Calculated properties

Calculations on Heusler Ni2MnSn (space group Fm-3m, No. 225) with r2SCAN yield a net spin moment of 1.1 μB per atom. When it is measured, the saturation moment per atom is 1.012 μB (saturation magnetisation). Calculations on As replacing P in cristobalite-type boron orthophosphate (1/5 substitution) with PBEsol yield a substitution energy of 3.9 eV. With PET-OMat-S (machine-learned potential), we obtain for a two-dimensional structure of WMoSe4 an average in-plane Young's modulus of the sheet of 96.98 N/m. Calculations on GeCSi6 (space group R3, No. 146) with r2SCAN yield a mean atomic volume of 16 A^3/atom.